Simulation summary

formula; symmetry; case; theory; remark; atomic volume [Å3/atom]; experimental value
GeBi2SeTe3; Imm2; -; GGA-PBE; -; 34; -
LuScO2Br2; P4mm; -1.2% biaxial strain in the (001) plane; PBE+D3(BJ); -; 18; -
KYS2 (potassium yttrium sulfide); R-3m; -; r²SCAN; -; 26; volume 25.54 Å³/atom (293 K, diffraction)
α-magnesium sulfate; -; -; GGA-PBEsol; -; 11; volume 11.03 Å³/atom (300 K, diffraction)
rhombohedral trinickel diselenide; R32; -1% biaxial strain in the (0001) plane; GGA-PBEsol; -; 14; unstrained Ni3Se2 (R32): volume 15.22 Å³/atom (diffraction)
ordered Sn0.25Si0.25Ge0.5; P-4m2; -; GGA-PBEsol; -; 26; -
Pr-Au-Cd compound PrAu2Cd; Fm-3m; +2.25% biaxial strain in the (001) plane; GGA-PBEsol; not the ground state; 22; -
CoNiGe2; Pmm2; -; GGA-PBEsol; -; 13; -
ordered PtS0.75SeTe0.25; Pm; -; rev-vdW-DF2; -; 22; -
2H-tungsten diselenide; -; +3% biaxial strain in the (0001) plane; GFN1-xTB (tight binding); -; 20; unstrained WSe2 (P63/mmc): volume 20.15 Å³/atom (diffraction)
TaNb2V2N5 (tantalum niobium vanadium nitride); R3m; at 4 GPa; PET-OMAD-S (machine-learned potential); -; 10; -
TiNbGe2Si2; C2; -; MACE-MPA-0 (machine-learned potential); -; 15; -